Calculated properties

## TaW2ReS8 in P2/m
DFT-r2SCAN results
calculated band gap: 0.0 eV

## Cs1 O6 S2 in R3̄m
HSEsol results
calculated band gap: 1.8 eV

## Bi1 I3, freestanding sheet
DFT-PBE results
calculated band gap: 2.6 eV

## monoclinic InSe in C2/m
GW (G₀W₀@PBE) results
calculated band gap: 1.6 eV
observed: InSe (γ, R3m): band gap 1.29 eV

## Cr2 Fe1 S4 in Fd3̄m, +1.2% [110] uniaxial strain
DFT-PBEsol results
calculated band gap: 0.0 eV

## Sr2RuSnO6 in I4/m
RPBE results
calculated band gap: 0.0 eV

## BaZrSi3O9 in P-6c2
DFT-PBE results
calculated band gap: 4.8 eV

## Ba1 O6 Zr3 in P4/mmm
PW91 results
calculated band gap: 0.0 eV

## Cd1 Ge2 O4 Sn1 in I4mm, in the MgSnGe₂O₄ lattice
DFT-HSE06 results
calculated band gap: 0.7 eV

## Ni1 Pd2 Zn1 in P4/mmm, in the NiCu₂Zn lattice
AM05 results
calculated band gap: 0.0 eV

## Mg1 O3 Zn2 in P3̄m1, under 3 GPa
HSEsol results
calculated band gap: 3.5 eV
observed: Mg1 O3 Zn2 (alloy, P63mc): band gap 3.99 eV (film, optical transmission)

## O4 Sc1 Ti3 in Cmmm
DFT-PBE results
calculated band gap: 0.0 eV

## Sn2STe in C2/m, on the lattice of Ge2STe
DFT-PBE results
calculated band gap: 0.0 eV

## W2Mo2BP in P21
optB88-vdW results
calculated band gap: 0.0 eV

## Bi2 O2 Se1 in I4/mmm, -1.6% [001] uniaxial strain
GW (G₀W₀@PBE) results
calculated band gap: 1.1 eV

## Heusler Ru₂FeSn
DFT (LDA) results
calculated band gap: 0.0 eV

## Al1 As1 In2 P2 in Imm2, -3% [010] uniaxial strain
GW (G₀W₀@PBE) results
calculated band gap: 1.7 eV

## VPtNi in Pmmm, +3% biaxial strain in the (001) plane, other dimensions held
DFT (LDA) results
calculated band gap: 0.0 eV

## Se in P3₁21
DFT (LDA) results
calculated band gap: 0.2 eV
observed: band gap 1.8 eV (298 K)

## Cd1 Co1 O2 in P4/mmm
DFT-PBEsol results
remark: not the ground state
calculated band gap: 0.0 eV

## YScSi2O7 in C2, C2 order with 100% unlike pairs
AM05 results
calculated band gap: 4.8 eV

## Fe1 O4 Ta1 in P2/c
DFT-HSE06 results
calculated band gap: 3.3 eV

## In3Ga5Te3Se5 in P3m1, +3% biaxial strain in the (0001) plane
HSEsol results
remark: doubtful: the step to a band edge, which was taken from another method's bands, may not hold here
calculated band gap: 0.0 eV

## tetragonal CaTiO₃ perovskite
B3LYP results
calculated band gap: 4.2 eV
observed: CaTiO3 (Pnma): band gap 3.4 eV (ceramic, approximate)